{"compound": "MgPb", "space_group": "P63/mmc, no. 194", "system": "at the lattice parameters of PtPb", "method": "WC", "electronic DOS in a window of about ±0.2 eV centered on the Fermi energy [states/eV per atom]": 0.428, "average Fermi velocity [10⁵ m/s]": 8.661}
{"compound": "Zr3S2Se2Te2", "space_group": "C2/m, no. 12", "method": "rev-vdW-DF2", "remark": "doubtful", "electronic DOS in a window of about ±0.2 eV centered on the Fermi energy [states/eV per atom]": 0.145}
{"compound": "ordered Hf0.5Ti0.5Te2", "space_group": "P-3m1, no. 164", "system": "uniaxial [11-20] strain of -0.5%", "method": "PBE+D3(BJ)", "electronic DOS in a window of about ±0.2 eV centered on the Fermi energy [states/eV per atom]": 0.394, "strain energy E_s [meV atom⁻¹]": 0.164, "uniaxial stress (tension positive) [GPa]": -0.378}
{"compound": "tetragonal MoGe2", "system": "+1.2% shear deformation between [100] and [001]", "method": "DFT (PBE)", "electronic DOS in a window of about ±0.2 eV centered on the Fermi energy [states/eV per atom]": 0.255, "average Fermi velocity [10⁵ m/s]": 3.879, "strain energy E_s [meV atom⁻¹]": 0.972, "stress in shear [GPa]": 1.683}
{"compound": "rock salt ZrN", "system": "(110)-plane biaxial strain: +4.5%, cell clamped out of plane", "method": "DFT (r2SCAN)", "electronic DOS in a window of about ±0.2 eV centered on the Fermi energy [states/eV per atom]": 0.352, "average Fermi velocity [10⁵ m/s]": 9.593, "strain energy E_s [meV atom⁻¹]": 84.73, "avg. in-plane stress (+ = tension) [GPa]": 22.47}
{"compound": "Ni3Al", "space_group": "Fm-3m, no. 225", "method": "DFT (r2SCAN)", "remark": "doubtful", "electronic DOS in a window of about ±0.2 eV centered on the Fermi energy [states/eV per atom]": 0.715}
{"compound": "SrCaZrRuO6", "space_group": "Pmmm, no. 47", "method": "DFT (r2SCAN)", "remark": "doubtful", "electronic DOS in a window of about ±0.2 eV centered on the Fermi energy [states/eV per atom]": 0.168, "spin polarization ratio near the Fermi energy [%]": -99.97, "highest spin moment of any atom [Bohr magnetons]": 1.452}
{"compound": "Pt5NiGe3Si", "space_group": "Amm2, no. 38", "system": "+2.25% shear deformation between [010] and [100]", "method": "DFT (PBE)", "electronic DOS in a window of about ±0.2 eV centered on the Fermi energy [states/eV per atom]": 0.404, "strain energy E_s [meV atom⁻¹]": 1.345, "stress in shear [GPa]": 1.254}
{"compound": "TiS2", "space_group": "P-3m1, no. 164", "system": "(0001) in-plane biaxial strain of -1.5%", "method": "PBE+D3(BJ)", "electronic DOS in a window of about ±0.2 eV centered on the Fermi energy [states/eV per atom]": 0.205, "average Fermi velocity [10⁵ m/s]": 3.735, "strain energy E_s [meV atom⁻¹]": 4.947, "avg. in-plane stress (+ = tension) [GPa]": -2.701}
{"compound": "MnFe2", "space_group": "P-3m1, no. 164", "system": "(0001) in-plane biaxial strain of +1.5%", "method": "WC", "electronic DOS in a window of about ±0.2 eV centered on the Fermi energy [states/eV per atom]": 1.274, "average Fermi velocity [10⁵ m/s]": 2.700, "spin polarization ratio near the Fermi energy [%]": 51.61, "highest spin moment of any atom [Bohr magnetons]": 2.117}
{"compound": "fluorite-type Al2Cu", "space_group": "Fm-3m", "method": "DFT (PBE)", "electronic DOS in a window of about ±0.2 eV centered on the Fermi energy [states/eV per atom]": 0.285, "average Fermi velocity [10⁵ m/s]": 11.41}
{"compound": "MnP-type PtGe", "system": "(001) in-plane biaxial strain of +1.5%", "method": "DFT (LDA)", "electronic DOS in a window of about ±0.2 eV centered on the Fermi energy [states/eV per atom]": 0.245, "strain energy E_s [meV atom⁻¹]": 5.138, "avg. in-plane stress (+ = tension) [GPa]": 3.469}
{"compound": "NbVN2", "space_group": "P4/mmm", "method": "DFT (LDA)", "electronic DOS in a window of about ±0.2 eV centered on the Fermi energy [states/eV per atom]": 0.712, "average Fermi velocity [10⁵ m/s]": 4.863}
{"compound": "MoVS4", "space_group": "P-6m2, no. 187", "system": "(0001) in-plane biaxial strain of +0.5%", "method": "DFT (PBEsol)", "electronic DOS in a window of about ±0.2 eV centered on the Fermi energy [states/eV per atom]": 0.367, "spin polarization ratio near the Fermi energy [%]": -31.06, "highest spin moment of any atom [Bohr magnetons]": 0.704}
{"compound": "PtNiSi2", "space_group": "Pmc21, no. 26", "system": "(010) in-plane biaxial strain of -1%", "method": "DFT (PBEsol)", "electronic DOS in a window of about ±0.2 eV centered on the Fermi energy [states/eV per atom]": 0.249}
{"compound": "CrPbO4", "space_group": "Cmmm, no. 65", "system": "(001) in-plane biaxial strain of +0.5%", "method": "DFT (PBEsol)", "electronic DOS in a window of about ±0.2 eV centered on the Fermi energy [states/eV per atom]": 0.402, "spin polarization ratio near the Fermi energy [%]": 95.86, "highest spin moment of any atom [Bohr magnetons]": 1.993, "strain energy E_s [meV atom⁻¹]": 0.264, "avg. in-plane stress (+ = tension) [GPa]": 1.224}
{"compound": "AlAg", "space_group": "P4/nmm, no. 129", "system": "at the lattice parameters of AlCu", "method": "DFT (LDA)", "electronic DOS in a window of about ±0.2 eV centered on the Fermi energy [states/eV per atom]": 0.194, "average Fermi velocity [10⁵ m/s]": 9.915}
{"compound": "B2 TiRu", "space_group": "Pm-3m, no. 221", "method": "DFT (PBEsol)", "electronic DOS in a window of about ±0.2 eV centered on the Fermi energy [states/eV per atom]": 0.268, "average Fermi velocity [10⁵ m/s]": 6.656, "orientationally averaged unscreened plasma frequency [eV]": 4.981, "direction-averaged ρλ [10⁻¹⁶ Ω m²]": 14.45}
{"compound": "gray tin (Sn)", "system": "(111) in-plane biaxial strain of -1%", "method": "DFT (LDA)", "electronic DOS in a window of about ±0.2 eV centered on the Fermi energy [states/eV per atom]": 0.062, "strain energy E_s [meV atom⁻¹]": 1.827, "avg. in-plane stress (+ = tension) [GPa]": -0.905}
{"compound": "LaFe2TiO6", "space_group": "P3m1", "system": "on the lattice of LaLu2TiO6", "method": "r2SCAN+rVV10", "electronic DOS in a window of about ±0.2 eV centered on the Fermi energy [states/eV per atom]": 0.316, "spin polarization ratio near the Fermi energy [%]": -100, "highest spin moment of any atom [Bohr magnetons]": 3.920}
{"compound": "Zn2SSe", "space_group": "R-3m", "method": "DFT (PBE)", "electronic DOS in a window of about ±0.2 eV centered on the Fermi energy [states/eV per atom]": 0.218, "average Fermi velocity [10⁵ m/s]": 3.814}
{"compound": "PdNiGe", "space_group": "P4/nmm, no. 129", "method": "TPSS", "electronic DOS in a window of about ±0.2 eV centered on the Fermi energy [states/eV per atom]": 0.175}
{"compound": "TiMo2NiSi4", "space_group": "Pm, no. 6", "system": "-3% strain along the [100] axis, no transverse cell relaxation", "method": "DFT (PBE)", "electronic DOS in a window of about ±0.2 eV centered on the Fermi energy [states/eV per atom]": 0.485, "strain energy E_s [meV atom⁻¹]": 14.88, "uniaxial stress (tension positive) [GPa]": -11.44}
{"compound": "Pd", "method": "optB86b-vdW", "electronic DOS in a window of about ±0.2 eV centered on the Fermi energy [states/eV per atom]": 2.164, "average Fermi velocity [10⁵ m/s]": 2.841, "isotropic shear modulus μ (Hill approximation) [GPa]": 46.53, "Hill-averaged Young's modulus [GPa]": 129.0, "C11 [GPa]": 221.0, "C12 [GPa]": 171.5, "experiment": "shear modulus = 43.6 GPa (fcc), Young's modulus = 123 GPa (polycrystal, conventional grain size), C11 = 234.1 GPa (0 K, low-temperature limit), C12 = 176.1 GPa (0 K, adiabatic)"}
{"compound": "WMo2", "space_group": "P-3m1", "method": "DFT (LDA)", "electronic DOS in a window of about ±0.2 eV centered on the Fermi energy [states/eV per atom]": 0.560, "average Fermi velocity [10⁵ m/s]": 7.817}
{"compound": "PdInSn2", "space_group": "P-3m1, no. 164", "system": "(10-10) in-plane biaxial strain of +2.4%", "method": "TPSS", "electronic DOS in a window of about ±0.2 eV centered on the Fermi energy [states/eV per atom]": 0.404, "average Fermi velocity [10⁵ m/s]": 7.763, "strain energy E_s [meV atom⁻¹]": 5.427, "avg. in-plane stress (+ = tension) [GPa]": 1.876}
{"compound": "fluorite-type CoSi2", "method": "DFT (PBE)", "electronic DOS in a window of about ±0.2 eV centered on the Fermi energy [states/eV per atom]": 0.351, "average Fermi velocity [10⁵ m/s]": 7.369, "isotropic shear modulus μ (Hill approximation) [GPa]": 66.19, "Hill-averaged Young's modulus [GPa]": 176.8, "C11 [GPa]": 237.9, "C12 [GPa]": 149.6, "experiment": "Young's modulus = 160 GPa, C11 = 225 GPa (single crystal, 298 K, ultrasonic), C12 = 138 GPa (single crystal, 298 K, ultrasonic)"}
{"compound": "AuAg2CuIn", "space_group": "R3m, no. 160", "method": "r2SCAN+rVV10", "electronic DOS in a window of about ±0.2 eV centered on the Fermi energy [states/eV per atom]": 0.281}
{"compound": "TiRu2Cu", "space_group": "P4/mmm, no. 123", "method": "WC", "electronic DOS in a window of about ±0.2 eV centered on the Fermi energy [states/eV per atom]": 1.138, "average Fermi velocity [10⁵ m/s]": 3.306}
{"compound": "ReSTe", "space_group": "R3m, no. 160", "method": "LDA+SOC", "electronic DOS in a window of about ±0.2 eV centered on the Fermi energy [states/eV per atom]": 0.802, "average Fermi velocity [10⁵ m/s]": 2.688}
{"compound": "Nb3Sb", "space_group": "Pm-3n", "system": "+1% uniaxial strain along [110]", "method": "RPBE", "remark": "doubtful", "electronic DOS in a window of about ±0.2 eV centered on the Fermi energy [states/eV per atom]": 0.476}
{"compound": "CdPbSe2", "space_group": "P4mm, no. 99", "system": "at 1 gigapascals", "method": "DFT (PBEsol)", "electronic DOS in a window of about ±0.2 eV centered on the Fermi energy [states/eV per atom]": 0.175, "average Fermi velocity [10⁵ m/s]": 5.488}